Computed values

Task: estimate the PBEsol result for HfSiC2 (P3m1).
Answer: calculated bandgap energy 1.04 eV

Task: estimate the PBE result for AlInMn4C2 (P-6m2) (in the Ti4InAlC2 lattice).
Answer: calculated bandgap energy 0.00 eV

Task: estimate the PBEsol+D3 result for SnGeSi2O8 (Cmm2) (+1.6% biaxial strain in the (100) plane, other dimensions held).
Answer: calculated bandgap energy 1.79 eV

Task: estimate the TPSS result for Mn2SSe (C222) ([001]–[100] shear strain: +2.25%).
Answer: calculated bandgap energy 1.33 eV

Q: What does PBE give for Zr2PbSrO6 (P4/mmm)?
A: The calculated bandgap energy is 3.11 eV.

Q: What does LDA give for Zn3Zr (C2/m) (in the ZrAl3 lattice)?
A: The calculated bandgap energy is 0.00 eV.

Task: estimate the r2SCAN result for CoGe2 (Cmce) (+1% biaxial strain parallel to (001)).
Answer: calculated bandgap energy 0.00 eV
Experiment gives unstrained CoGe2 (phase not stated) a band gap of 0 eV (metallic, no gap).

Task: estimate the LDA result for SnPbO2S (Amm2).
Answer: calculated bandgap energy 0.00 eV

Q: What does PBE+D3(BJ) give for AlBNP (P-6m2) (-2.4% biaxial strain parallel to (0001))?
A: The calculated bandgap energy is 0.65 eV.

Q: What does PBEsol give for FeB-type TiSi (Pnma) (+3.6% biaxial strain in the (001) plane)?
A: The calculated bandgap energy is 0.00 eV.
Experimentally, unstrained TiSi (Pnma) has a band gap of 0 eV (metallic, no gap).

Q: What does HSE06@PBE give for ZrHfBa2O6 (P4/mmm)?
A: The calculated bandgap energy is 5.17 eV.

Q: What does r2SCAN+rVV10 give for PbFCl-type CaFCl?
A: The calculated bandgap energy is 6.27 eV.

Q: What does TPSS give for WTi3O8 (C2/m)?
A: The calculated bandgap energy is 0.00 eV.

Q: What does LDA give for Hg2STe (P-4m2) (uniaxial [001] strain of +1.5%)?
A: The calculated bandgap energy is 0.00 eV.

Task: estimate the PBE result for SnHfSe4 (P4/mmm) (at 4 GPa).
Answer: calculated bandgap energy 0.00 eV

Q: What does PBEsol give for CdPbSSe (Pmm2)?
A: The calculated bandgap energy is 0.81 eV.

Task: estimate the HSE06@PBE result for a 2D sheet of In4TeSeS2.
Answer: calculated bandgap energy 1.87 eV

Q: What does TPSS give for SnSiSe4 (P2)?
A: The calculated bandgap energy is 1.08 eV.

Task: estimate the HSE06@PBE result for SrLi4Se2Br2 (P4/mmm) (uniaxial [110] strain of -1.5%).
Answer: calculated bandgap energy 3.74 eV

Q: What does SCAN give for L12 TaCo3 (Pm-3m)?
A: The calculated bandgap energy is 0.00 eV.

Task: estimate the mBJ result for Y2LiNaS4 (Cm).
Answer: calculated bandgap energy 2.60 eV

Task: estimate the PBEsol result for MoNb2TiC2 (Cm).
Answer: calculated bandgap energy 0.00 eV

Task: estimate the PBEsol result for PbGeSSe (Pmc21).
Answer: calculated bandgap energy 0.75 eV

Q: What does LDA give for GaAlIn2O6 (R3)?
A: The calculated bandgap energy is 1.70 eV.

Q: What does HSE06@PBE give for SnSiO4 (Cc)?
A: The calculated bandgap energy is 4.80 eV.

Q: What does AM05 give for CdPd2Ca (Fm-3m)?
A: The calculated bandgap energy is 0.00 eV.

Task: estimate the HSE06 result for RuOsAs4 (P2/m) (uniaxial [001] strain of +1.5%) (remark: doubtful: the step to a band edge, which was taken from another method's bands, may not hold here).
Answer: calculated bandgap energy 1.13 eV

Task: estimate the HSE06 result for PbGeSi14 (P-42m) (-0.8% uniaxial strain along [001]).
Answer: calculated bandgap energy 0.60 eV

Q: What does HSEsol give for a sheet of Ti4S4Te3Se?
A: The calculated bandgap energy is 0.18 eV.

Task: estimate the r2SCAN result for a 2D sheet of GeSb2Te4.
Answer: calculated bandgap energy 0.52 eV

Q: What does PBE give for TaBiBa2O6 (P4/mmm) (at 6 GPa)?
A: The calculated bandgap energy is 0.00 eV.
When TaBiBa2O6 (R-3) is measured, the band gap is 3.2 eV (film, 40 nm, optical absorption).

Task: estimate the LDA result for SnHf2Sr3O9 (P-3m1).
Answer: calculated bandgap energy 4.23 eV